Simulation summary

| compound | symmetry | experiment | functional | result |
|---|---|---|---|---|
| paraelectric lithium metaniobate | - | LiNbO3 (R3c): band gap 3.97 eV (optical absorption edge) | GW (G0W0 from PBE) | computed band-gap energy 3.76 eV |
| Ti3CN2 | C2/m | - | GFN1-xTB (tight binding) | incompressibility 246 GPa |